Calculated properties

Crystal, Space group, System, Theory, Remark, Result, lab value
HfZrNbS6, P3m1, -, GGA-PBEsol, -, density of states within about 0.4 eV of the Fermi energy 0.271 states/eV per atom, -
MnP-type PdSi, Pnma, -, GGA-PBEsol, -, ΔH_f -0.62 eV atom⁻¹, "formation enthalpy -54 kJ/mol, or -0.28 eV/atom"
PtPdTe2, R3m, "(11-20) facet, film thickness 4.0 Å", DFT-LDA, -, conduction band minimum below the vacuum level 5.17 eV, -
SrPd2Ge2, I4/mmm, "(100) surface, 6.6 Å film", optB88-vdW, -, vacuum work function 3.45 eV, -
zinc-blende BP, -, "(110) facet, film thickness 6.4 Å", rSCAN, doubtful: it includes the strain energy of another functional's geometry, E_surf 2.08 J/m2, -
Sn2GeSi3C6, P-62m, -, r2SCAN+rVV10, -, V/N 16.3 Å^3/atom, -
NiPtGeSi, Pmn21, "(100) facet, film thickness 3.5 Å", GGA-PBEsol, -, density of states within about 0.2 eV of the Fermi energy 0.592 states/eV per atom, -
Mo4S3Te5, Pm, -, rev-vdW-DF2, -, lattice parameter a 5.828 Å; unit cell dimension b 3.389 Å; lattice parameter c 13.94 Å, -
Sn3Ce, Pm-3m, -, GGA-PBE, -, lattice parameter a 4.719 Å; calculated density 7.842 g/cm³; mean nearest-neighbour distance 3.337 Å; min. internuclear distance 3.337 Å, a = 4.721 Å
Mo4STe7, P3m1, "neutral Cu interstitial, 36-atom cell", optB88-vdW, -, calculated E_gap (HOMO-LUMO) 0.000 eV, -
Mg4Ca2AsN3, P1, "La_Ca center (5-fold site), 1 in every 6 substituted", optB88-vdW, -, total magnetic moment per cell 0.926 Bohr magnetons; largest atomic spin magnetic moment 0.102 Bohr magnetons, -
AgO4I, I-42m, "(100) facet, film thickness 10.4 Å", RPBE, -, calculated electronic band gap 0.59 eV, bulk AgO4I (I41/a): band gap 1.69 eV (direct)